{"compound": "N1 Sn1 Y2", "space_group": "P63/mmc", "method": "r2SCAN+SOC", "computed E_gap [eV]": 0.00}
{"compound": "As1 Bi1 Mg2 O6", "space_group": "Cmcm", "system": "chlorine-for-oxygen substitution (4-fold site), site fraction 1/24", "method": "r²SCAN", "lattice parameter along the a axis [Å]": 7.993, "cell parameter along the b axis [Å]": 12.35, "lattice constant c [Å]": 5.496, "⟨d_NN⟩ (dopant site, 4-fold coordination) [Å]": 2.605, "relative change in mean atomic volume [%]": 3.485}
{"compound": "Ga1 Pt1 Rh6", "space_group": "C2/m", "system": "neutral platinum-site vacancy, 32-atom supercell, referenced to the pure elements", "method": "r2SCAN+D3(BJ)-ATM", "formation energy [eV]": 1.75}
{"compound": "Hf4 Se10 Ta1", "space_group": "P-3m1", "method": "rVV10", "ΔE_f [eV/atom]": -1.15}
{"compound": "C1 Hf1 Te1 Zr1", "space_group": "P-3m1", "method": "MACE-MPA-0 (machine-learned potential)", "elastic stiffness constant C44 [GPa]": 100.6, "Hill-averaged Poisson ratio": 0.266, "longitudinal sound velocity v_l (polycrystalline) [km s⁻¹]": 5.343, "isotropic aggregate V_S [km s⁻¹]": 3.016, "Θ_D (elastic) [K]": 383.1}
{"compound": "Co1 Cu3 In6", "space_group": "P3m1", "system": "(11-20) face, 8.9 Å slab", "method": "r2SCAN+rVV10", "remark": "doubtful", "average DOS within approximately ±0.2 eV of the Fermi level [states/eV per atom]": 0.366}
{"compound": "Co1 Mn1 Ru1 Si1", "space_group": "F-43m", "method": "MACE-MPA-0 (machine-learned potential)", "G_Hill [GPa]": 103.5, "Hill Young's modulus E_H [GPa]": 266.7, "elastic stiffness constant C11 [GPa]": 312.0, "elastic stiffness constant C12 [GPa]": 159.8, "elastic stiffness constant C44 [GPa]": 127.2, "Hill-averaged Poisson ratio": 0.289}
{"compound": "Fe13 Ge3", "space_group": "Pm-3m", "system": "iridium-for-iron substitution (site 2 of 4), site fraction 1/26", "method": "r²SCAN", "lattice parameter along the a axis [Å]": 5.787, "⟨d_NN⟩ (dopant site, 8-fold coordination) [Å]": 2.517, "relative change in mean atomic volume [%]": 1.103}
{"compound": "Ge1 Sn4 Te5", "space_group": "I4", "method": "PET-OMAD-S (machine-learned potential)", "bulk modulus [GPa]": 38, "lab value": "Sn0.8Ge0.2Te (alloy, Fm-3m): bulk modulus 36.89 GPa (diamond-anvil synchrotron X-ray diffraction at room temperature)"}
{"compound": "LaRhSn2", "space_group": "C2/m", "system": "Ba substituting for La (14-fold site), 1 in 8", "method": "r²SCAN", "average DOS within approximately ±0.4 eV of the Fermi level [states/eV per atom]": 0.488}
{"compound": "calcite-type InBO3", "space_group": "R-3c", "method": "GGA-PBEsol", "computed E_gap [eV]": 2.88, "lab value": "band gap 5.4 eV (powder)"}
{"compound": "cubic CsK2Sb", "system": "arsenic-for-antimony substitution, site fraction 1/8", "method": "SevenNet-l3i5 (machine-learned potential)", "substitutional energy [eV]": 0.50}